Computed values

Rh$_{2}$Pd$_{5}$Au$_{6}$Hg$_{2}$Cd$_{12}$ in Cmmm / r2SCAN / formation energy per atom -0.27 eV/atom
Ca$_{3}$Al$_{2}$As$_{4}$ in C2/c / r2SCAN+rVV10 / formation energy per atom -1.15 eV/atom
Sr$_{2}$BeSb$_{2}$ in Ibam / r2SCAN+rVV10 / formation energy per atom -0.93 eV/atom
InReN$_{2}$ in I$\bar{4}$2d / r2SCAN / formation energy per atom 0.19 eV/atom
AlGeTe in P3m1 / r2SCAN+rVV10 / formation energy per atom -0.33 eV/atom
pyrite-type PbO$_{2}$ / r2SCAN / formation energy per atom -0.93 eV/atom; vs expt.: PbO2 (tetragonal, P42/mnm): formation enthalpy = -277 kJ/mol
BaGa$_{2}$Te$_{2}$Se$_{2}$ in Cccm / r2SCAN+rVV10 / formation energy per atom -1.08 eV/atom
V$_{24}$Si$_{24}$SbAs$_{22}$Te in P4mm / r2SCAN / formation energy per atom -0.44 eV/atom
Ni$_{2}$MnGa in Fm$\bar{3}$m / r2SCAN / formation energy per atom -0.38 eV/atom; vs expt.: formation enthalpy = -119 kJ/mol (give or take 0.04, by high-temperature direct reaction calorimetry)
Sc$_{3}$Ni$_{2}$Si$_{2}$I in P6$_{3}$/mmc / r2SCAN / formation energy per atom -0.90 eV/atom
CaIn$_{2}$P$_{2}$ in R$\bar{3}$m / HSE06+D3 / formation energy per atom -0.72 eV/atom
ThP2O7 in Pca21 / r2SCAN / formation energy per atom -2.97 eV/atom